[r2SCAN+rVV10] tin ruthenium arsenide SnRuAs₂ [No. 160]: density of states within about 0.2 eV of the Fermi level = 0.566 states/eV per atom, mean Fermi velocity = 4.957 10⁵ m/s
[DFT-LDA] platinum nickel silicide PtNiSi [No. 119], in the unit cell of PtPdSi: theoretical band gap = 0.00 eV; vs measured: unstrained PtNiSi (P-62m): band gap 0 eV (metallic, no gap)
[PET-OMat-S (machine-learned potential)] La-In compound La₃In [No. 194], -3.6% (101̄0) biaxial strain: energy relative to the unstrained cell = 15.13 meV/atom, mean in-plane stress, positive in tension = -2.200 GPa
[GGA-PBEsol] tin dioxide [No. 70]: density = 3.644 g/cm³, mean distance to the nearest neighbour = 1.928 Å, lattice constant a = 5.659 Å, lattice constant b = 11.32 Å, lattice constant c = 17.15 Å, mean distance from the Sn site to its 4 nearest neighbours = 1.933 Å; vs measured: SnO2 (tetragonal, hexagonal or orthorhombic): density 6.95 g/cm³
[r2SCAN meta-GGA] lead zirconium hafnium oxide Pb₂ZrHfO₆ [No. 38]: mean electron mass = 0.33 m_e
[GFN1-xTB (tight binding)] tin silicide SnSi₃ [No. 115], in the unit cell of GeSi₃ (remark: without LO-TO splitting): top optical phonon = 520 cm-1
[WC] tin hafnium ruthenium oxide Sn₂HfRuO₆ [No. 123], in the unit cell of Sn₂HfZrO₆: net moment = 0.16 μB/atom
[MACE-MPA-0 (machine-learned potential)] ZrLi [Pm-3m], on the lattice of ZrRu: bulk modulus = 64 GPa
[GGA-PBEsol] Al₅As₂InSb₄ [No. 156]: hole mass (harmonic mean over directions) = 0.140 m_e
[MS2] zinc manganite [No. 74], -0.5% (001) biaxial strain: net moment = 0.29 μB/atom
[PBE+U] CrO₄PRb [No. 33]: lattice constant a = 8.924 Å, lattice constant b = 9.532 Å, lattice constant c = 5.379 Å
[GGA-PBE] epsilon-Hf₃N₂, under uniaxial strain of -2% in the [0001] direction: density of states within about 0.2 eV of the Fermi level = 0.303 states/eV per atom, energy relative to the unstrained cell = 5.872 meV/atom, uniaxial stress, positive in tension = -6.736 GPa
[PET-MAD-S 1.6 (machine-learned potential)] indium gallium antimonide InGa₃Sb₄ [No. 6], -4.5% uniaxial deformation along [001], cell otherwise fixed: energy relative to the unstrained cell = 17.77 meV/atom, uniaxial stress, positive in tension = -4.221 GPa
[PBE+U] BiFeVO5 [P-1]: energy of formation = -2.01 eV/atom
[GGA-PBE] ZnWO3 [R-3c]: density of states within about 0.2 eV of the Fermi level = 0.416 states/eV per atom
[GGA-PBE] LuNbO₈Si₂ [No. 119] (remark: doubtful: it includes the strain energy of another functional's geometry): energy of formation = -2.89 eV/atom
[GGA-PBE] Cu2GaAlO4 [P2/m], at 2.5 GPa: mean electron mass = 0.53 m_e
[AM05+U] TiBiSc2O6 [R32], at 2 GPa (remark: doubtful): density of states within about 0.2 eV of the Fermi level = 0.231 states/eV per atom, spin polarisation near the Fermi level = 31.35 %
[MACE-MPA-0 (machine-learned potential)] Ti2MoNi [P4/mmm]: elastic constant C44 = 35.47 GPa, Poisson's ratio (Hill average) = 0.360, longitudinal speed of sound in a polycrystal = 5.268 km/s, transverse speed of sound in a polycrystal = 2.467 km/s, elastic Debye temperature = 336.5 K
[PET-OMat-S (machine-learned potential)] C₂CrMoS₂ [No. 10]: volume = 13.4 Å³/atom
[GGA-PBEsol] As₃Ga₄P [No. 7], +1% (010) biaxial strain: lattice constant a = 6.929 Å, lattice constant b = 7.884 Å, lattice constant c = 6.928 Å, density = 4.974 g/cm³, mean distance to the nearest neighbour = 2.412 Å, shortest distance from As to its first shell of neighbours = 2.439 Å
[PET-MAD-S 1.6 (machine-learned potential)] copper indium gallium oxide Cu₂InGaO₄ [No. 10], under uniaxial strain of -2% in the [100] direction: energy relative to the unstrained cell = 2.654 meV/atom, uniaxial stress, positive in tension = -3.480 GPa
[PET-MAD-S 1.6 (machine-learned potential)] FH₂Sc [No. 123]: lowest optical phonon at the zone centre (negative if imaginary) = -185.0 cm⁻¹
[PET-OMAD-S (machine-learned potential)] Sc5InN6 [P2/m]: bulk modulus = 198 GPa